Calculated properties

Task: estimate the DFT (r2SCAN) result for Pt in Fm-3m.
Answer: cell volume per atom 15.3 A^3/atom
Measurements on it find a volume of 15.09 Å³/atom (diffraction).

Task: estimate the PET-MAD-S 1.6 (machine-learned potential) result for Zr2As2S in P-3m1 (remark: without LO-TO splitting).
Answer: highest optical phonon frequency at Γ 279 cm-1

Q: What does PET-OMat-S (machine-learned potential) give for tetragonal NiPd in I41/amd?
A: The Hill shear modulus is 55.34 GPa, the VRH Young's modulus is 150.3 GPa, the single-crystal elastic constant C11 is 208.1 GPa, the single-crystal elastic constant C12 is 170.9 GPa, the single-crystal elastic constant C13 is 146.3 GPa and the single-crystal elastic constant C33 is 238.0 GPa.

Q: What does DFT (PBE) give for body-centered cubic V (+1.5% biaxial strain in the (110) plane)?
A: The cell volume per atom is 13.6 A^3/atom.
As measured, unstrained V (Im-3m) has a volume of 13.83 Å³/atom (298 K, diffraction).

Q: What does GW (G0W0@PBE) give for hexagonal BN in P-6m2?
A: The calculated band-gap energy is 5.96 eV.
Experimentally, it has an optical gap of 6.04 eV (deep-UV cryogenic micro-photoluminescence of the exciton).

Task: estimate the DFT (PBEsol) result for B2 RuAl in Pm-3m (+1.6% uniaxial strain along [110]).
Answer: density 8.006 g/cm^3, mean nearest-neighbor separation 2.569 Å, shortest Al–neighbor distance in the first coordination shell 2.569 Å, longest Al bond length in the first coordination shell 2.600 Å and ⟨ε⊥⟩ -0.408 %
In the lab, unstrained RuAl (B2, Pm-3m) shows a density of 7.95 g/cm³.

Task: estimate the DFT (r2SCAN) result for cubic B6Y in Pm-3m.
Answer: cell volume per atom 9.8 A^3/atom

Q: What does DFT (PBE) give for HfSiC2 in P-4m2?
A: The single-crystal elastic constant C44 is 26.55 GPa, the Poisson's ratio (Voigt–Reuss–Hill average) is 0.381, the longitudinal acoustic velocity (polycrystalline average) is 5.587 km s⁻¹, the S-wave velocity of the polycrystalline material is 2.450 km s⁻¹ and the elastic Debye temperature θD is 347.5 K.